{"compound": "B4 Er1 W1", "space_group": "Pbam, #55", "method": "HSE06", "remark": "4f levels left out", "calculated Eg [eV]": 0.42}
{"compound": "Er1 P4 Sm2 Y1", "space_group": "P2/m, #10", "method": "HSE06", "remark": "4f levels left out", "calculated Eg [eV]": 0.00}
{"compound": "Pb1 Sr2", "space_group": "Pnma, #62", "method": "r2SCAN", "calculated Eg [eV]": 0.39}
{"compound": "chalcopyrite TlCuS2", "method": "HSE06", "calculated Eg [eV]": 0.00}
{"compound": "Mg1 N5 O2 P3 Sr1", "space_group": "P21/c, #14", "method": "HSE06", "calculated Eg [eV]": 5.62}
{"compound": "Dy1 Na2 O8 P1 W1", "space_group": "Ibca, #73", "method": "HSE06", "remark": "4f levels left out", "calculated Eg [eV]": 6.46}
{"compound": "Cs3 Pa1 Te8", "space_group": "I-42m, #121", "method": "HSE06", "calculated Eg [eV]": 1.56}
{"compound": "Ag1 Cl3 K1 Rb1", "space_group": "P21/m, #11", "method": "HSE06", "calculated Eg [eV]": 4.11}
{"compound": "Cr1 Na2 Se6 Zr2", "space_group": "C2/m, #12", "method": "HSE06", "calculated Eg [eV]": 0.87}
{"compound": "TiTaIr2", "space_group": "P4/mmm", "method": "r2SCAN", "calculated Eg [eV]": 0.00}
{"compound": "CsK2AgS2", "space_group": "Pnnm", "method": "HSE06", "calculated Eg [eV]": 3.36}
{"compound": "RbTiO(PO4)", "space_group": "Pna21", "method": "HSE06", "calculated Eg [eV]": 4.79, "measured": "optical gap 3.35 eV (along b, polarized transmission)"}
{"compound": "CuAgSn", "space_group": "Immm", "method": "r2SCAN", "calculated Eg [eV]": 0.00}
{"compound": "Cs2PaBr6", "space_group": "Fm-3m", "method": "r2SCAN+rVV10", "calculated Eg [eV]": 1.22}
{"compound": "Co4 Ge2 Y1", "space_group": "P42/mnm, #136", "method": "r2SCAN", "calculated Eg [eV]": 0.00}
{"compound": "Sr2Sn", "space_group": "Pnma", "method": "HSE06", "calculated Eg [eV]": 0.59}
{"compound": "CsAgZnS2", "space_group": "Cmme", "method": "HSE06", "calculated Eg [eV]": 3.26, "measured": "band gap 2.12 eV (UV-vis diffuse reflectance)"}
{"compound": "Ag1 Cl6 Cs2 Sc1", "space_group": "Fm-3m, #225", "method": "HSE06", "calculated Eg [eV]": 4.90}
{"compound": "Ag1 Al1 Pd1 Zr1", "space_group": "F-43m, #216", "method": "HSE06", "calculated Eg [eV]": 0.00}
{"compound": "HfZr2Pt", "space_group": "Imm2", "method": "r2SCAN", "calculated Eg [eV]": 0.00}
{"compound": "Ba6Ga2I3Br", "space_group": "C2/m", "method": "HSE06", "calculated Eg [eV]": 0.00}
{"compound": "O6 Sr3 W1", "space_group": "R-3, #148", "method": "HSE06", "calculated Eg [eV]": 4.75}
{"compound": "Ba1 O1 Sb2 Sr3", "space_group": "I4mm, #107", "method": "HSE06", "calculated Eg [eV]": 1.34}
{"compound": "B5 O12 Yb3", "space_group": "Pmna, #53", "method": "HSE06", "calculated Eg [eV]": 4.40}